Computed values

Compound & Symmetry & Case & measured & Functional & Remark & Result \\
\hline
chromium telluride (Cr3Te4) & C2/m, No. 12 & (110)-oriented surface, slab thickness = 3.7 Å & - & DFT (PBE) & - & total magnetic moment per atom 1.43 μB per atom \\
pyrite-type SnO2 & - & (001)-oriented surface, slab thickness = 7.8 Å & - & DFT (PBEsol) & - & specific surface energy 1.60 J m-2 \\
Ga4Al3As7 & Cm & Pb substituting for Ga (site 3 of 4), 1 in 12 & - & DFT (PBEsol) & - & cell parameter a 7.016 Å; b-axis lattice constant 4.049 Å; cell parameter along the c axis 23.26 Å; avg. dopant–NN distance (4 neighbors) 2.731 Å; volume change per atom 2.116 % \\
Ga3AsSb2 & P3m1, No. 156 & (11-20)-oriented surface, slab thickness = 8.5 Å & - & PBE+D3 & - & calculated minimum vertical band gap 0.950 eV \\
C & R-3m & sheet, 1 layer & C (graphene, P63/mmc): work function 4.6 eV (monolayer) & HSE06 hybrid DFT & doubtful & E_vac − E_F 4.30 eV \\
hafnium molybdenum tungsten nitride (Hf3Mo2WN6) & P-62m, No. 189 & - & - & r2SCAN meta-GGA & - & density 12.79 g/cm³; average distance from each atom to its closest neighbor 2.176 Å; cell parameter a 5.144 Å; cell parameter along the c axis 5.639 Å; mean bond length at the W site for 6-fold coordination 2.133 Å; mean bond length at the Mo site for 6-fold coordination 2.171 Å \\
B4SbP3 & P-43m, No. 215 & - & - & DFT (PBE) & - & calculated band gap 0.92 eV \\
TaAsBr & - & Ge_As center in a sheet, 25% Ge substitution & - & DFT (PBE) & doubtful & E_vac − E_F 3.49 eV \\
ordered Si2.5Ge0.5N4 & Pm, No. 6 & - & - & MACE-MPA-0+D3(BJ) (machine-learned potential) & - & volume 10.7 Å³ per atom \\
hcp Cs & - & - & - & DFT (PBE) & - & mean density of states in a window of roughly ±0.2 eV centred on E_F 1.251 states/eV per atom; ⟨v_F⟩ 4.950 10⁵ m/s \\
copper zinc selenide (CuZnSe2) & R3m, No. 160 & In_Cu center, on 1 of 7 sublattice sites & - & RPBE & - & mean density of states in a window of roughly ±0.4 eV centred on E_F 0.436 states/eV per atom \\
Zr2CSi & Pmc2_1, No. 26 & (010)-oriented surface, slab thickness = 15.1 Å & - & optB86b-vdW & - & mean density of states in a window of roughly ±0.2 eV centred on E_F 0.403 states/eV per atom \\
SnGeSb2Te5 & Cm, No. 8 & (010)-oriented surface, slab thickness = 6.2 Å & - & DFT (PBEsol) & - & ionization potential (IP) 4.48 eV \\
AlGa3Te2Se2 & P3m1 & - & - & PBE+D3(BJ) & - & volume 27.2 Å³ per atom \\
alpha-quartz BeF2 & - & (0001)-oriented surface, slab thickness = 10.4 Å & - & PBE0@PBE & - & calculated band gap 10.21 eV \\
GeSi7 & P1 & - & - & DFT (PBEsol) & - & cell parameter a 3.867 Å; b-axis lattice constant 6.696 Å; cell parameter along the c axis 6.697 Å \\
niobium tungsten selenide (NbWSe4) & P-6m2, No. 187 & neutral Se_W center, supercell size: 24 atoms & - & DFT-LDA & - & mean density of states in a window of roughly ±0.4 eV centred on E_F 0.542 states/eV per atom \\
Na3As-type Na3P & - & Ge_P center, on 1 of 6 sublattice sites & - & RPBE & - & total spin magnetic moment of the cell 1 μB; maximum spin magnetic moment on a single atom 0.223 μB \\
TiMoAl4 intermetallic & P2/m, No. 10 & (100)-oriented surface, slab thickness = 18.3 Å & - & DFT (PBE) & - & E_vac − E_F 4.13 eV \\
lanthanum scandium indium nitride (LaSc4InN6) & C2/m, No. 12 & - & - & rev-vdW-DF2 & - & calculated band gap 0.82 eV \\
GeSb2Se2Te2 & R3m, No. 160 & - & - & HSE06 hybrid DFT & - & calculated band gap 0.49 eV \\
WSSe & P-3m1, No. 164 & 2D sheet, 2-layer-thick film & WSSe (alloy, P63/mmc): optical gap 1.77 eV (1 layer, micro-photoluminescence peak) & PBE+D3(BJ) & - & calculated minimum vertical band gap 1.790 eV \\
indium gallium aluminum antimonide (InGaAlSb3) & Pmm2, No. 25 & Se_Sb center (site 4 of 6), on 1 of 12 sublattice sites & - & MACE-MPA-0 (machine-learned potential) & - & substitution energy -0.45 eV \\
ordered BiBr1.5Cl1.5 & - & 2D sheet & - & r2SCAN meta-GGA & doubtful & ionization potential (IP) 7.77 eV \\
fcc Ca & Fm-3m, No. 225 & - & shear modulus 7.85 GPa (348 K), Young's modulus 19.6 GPa (fcc, 300 K, annealed), C11 27.8 GPa (inelastic neutron scattering), C12 16 GPa (single crystal), C44 14 GPa (single crystal) & r2SCAN+D3(BJ) & - & mean density of states in a window of roughly ±0.4 eV centred on E_F 1.029 states/eV per atom; G_H 9.90 GPa; polycrystalline Young's modulus (Hill) 25.27 GPa; elastic stiffness constant C11 23.85 GPa; elastic stiffness constant C12 16.33 GPa; elastic stiffness constant C44 18.48 GPa \\
As2S2Te & I4_1md, No. 109 & - & - & GLLB-SC & - & calculated band gap 2.40 eV \\
zirconium titanium platinum silicide (Zr2TiPtSi4) & Pm, No. 6 & - & - & DFT (PBE) & doubtful: the average over energy may be far from the value at the Fermi level itself, and can even change the other way & mean density of states in a window of roughly ±0.4 eV centred on E_F 0.546 states/eV per atom \\
LaScTaNbO8 & Cm, No. 8 & - & - & SevenNet-l3i5 (machine-learned potential) & - & volume 14.0 Å³ per atom \\
ordered Hf0.5Ti0.5Si & P2_1/m, No. 11 & (010)-oriented surface, slab thickness = 5.5 Å & - & DFT-LDA & - & specific surface energy 2.22 J m-2 \\
HfZrTi2O8 & I-4 & neutral O vacancy (site 2 of 2), 24-atom cell & - & DFT (PBEsol) & - & calculated widest gap in the density of states around E_F 2.384 eV; calculated gap between the highest occupied and lowest unoccupied levels 0.519 eV \\
lead aluminum niobium oxide (Pb2AlNbO6) & Pm, No. 6 & neutral H_i center, supercell size: 30 atoms & - & DFT (PBEsol) & - & calculated widest gap in the density of states around E_F 1.302 eV; calculated gap between the highest occupied and lowest unoccupied levels 0.000 eV \\
Tl3As5O9 & P31m, No. 157 & 2D sheet, 1-layer slab & - & DFT-LDA & doubtful & E_vac − E_CBM 5.41 eV \\